| crystal | symmetry | system | theory | E_vac − E_VBM [eV] | expt. |
|---|---|---|---|---|---|
| SrCaBiTaO6(100) surface | P21, #4 | - | r2SCAN | 5.74 | - |
| SrTiO3(10-10) surface | R-3c, #167 | - | r2SCAN | 6.71 | SrTiO3 (cubic perovskite, Pm-3m): ionisation energy = 7.5 eV ((001) face, photoelectron spectroscopy) |
| CaBiZnVO6(102) surface | P21, #4 | - | r2SCAN | 6.18 | - |
| LiGaSe2(010) surface | Pna21, #33 | - | r²SCAN+rVV10 | 6.30 | - |
| GaO | Pbca | (010) surface | r2SCAN | 5.95 | - |
| GaRuO4(11-1) surface | P21/c, #14 | - | r²SCAN+rVV10 | 7.01 | - |
| LuBiO4(11-1) surface | P2/c, #13 | - | r2SCAN | 6.17 | - |
| sphalerite ZnTe(110) surface | - | - | r2SCAN | 5.40 | ionisation energy = 5.76 eV ((110) face) |